r2SCAN+D3(BJ) predicts that orthorhombic SiS2 (biaxially strained by -1.5% in the (010) plane) has a median energy of the optical transitions of 7.834 eV, an energy relative to the unstrained cell of 2.389 meV/atom and a mean in-plane stress, positive in tension of -1.020 GPa.
LDA gives PdGa2F8 (C2/m, No. 12) (under 2 GPa pressure) a calculated smallest direct gap of 0.293 eV.
rev-vdW-DF2 gives C8H20AuF6N4P (C2/m, No. 12) (remark: doubtful: the k-points may have missed a band edge, or a crossing of bands) a calculated smallest direct gap of 3.503 eV.
GFN1-xTB (tight binding) gives NbW2S4Se2 (P-3m1) a density of states within about 0.2 eV of the Fermi level of 0.540 states/eV per atom.
r2SCAN+SOC gives BaIrPtO6 (P312, No. 149) (+1% biaxial strain in (0001), no Poisson relaxation) a net magnetic moment of 0.29 μB/atom.
MGGAC predicts that rhombohedral S (biaxially strained by +2.25% in the (0001) plane) (remark: doubtful) has a mean electron effective mass of 1.47 m_e.
HSE06@PBE gives NaMgSb (P4/nmm) (-2% uniaxial strain along [110]) a calculated smallest direct gap of 1.746 eV.
HSE06 predicts that BaZnO2 (P3121) (-0.8% biaxial strain in the (10-10) plane) has a lattice constant c of 6.677 Å, a density of 5.817 g/cm³, a mean distance to the nearest neighbour of 2.108 Å, a shortest distance from Zn to its first shell of neighbours of 1.929 Å, a longest distance from Zn to its first shell of neighbours of 2.031 Å and a strain normal to the (10-10) plane of 0.833 %. Experimentally, unstrained BaZnO2 (hexagonal, distorted low-quartz type, P3121) has c = 6.707 Å.
PBEsol gives Ni2Mo3O8 (P6_3mc, No. 186) (under uniaxial strain of +2% in the [0001] direction) (remark: doubtful: a label or description may not fit the structure that was computed) a density of states within about 0.4 eV of the Fermi level of 0.408 states/eV per atom, a spin polarisation near the Fermi level of -44.14 %, a largest spin moment on one atom of 1.470 μB, an energy relative to the unstrained cell of 1.565 meV/atom and a uniaxial stress, positive in tension of 2.744 GPa. As measured, unstrained Ni2Mo3O8 (hexagonal, polar honeycomb M2Mo3O8 type, P63mc) has an ordered moment of 1.1 μB (single crystal, for Ni, 2 K, single-crystal neutron diffraction).
PBE0 gives LaY2Sc3O9 (Cm, No. 8) (using the LaY2Lu3O9 cell parameters) a calculated smallest direct gap of 5.581 eV.
HSE06 gives Na2Al2As3 (P2_1/c, No. 14) (biaxially strained by -2.4% in the (010) plane) a longest distance from Al to its first shell of neighbours of 2.563 Å and a strain normal to the (010) plane of 1.269 %.
rev-vdW-DF2 predicts that Mg2TeCl2 (P-3m1) has an elastic constant C13 of 12.65 GPa, an elastic constant C33 of 30.93 GPa, an elastic constant C44 of 10.51 GPa, a Poisson's ratio (Hill average) of 0.248, a longitudinal speed of sound in a polycrystal of 3.841 km/s and a transverse speed of sound in a polycrystal of 2.223 km/s.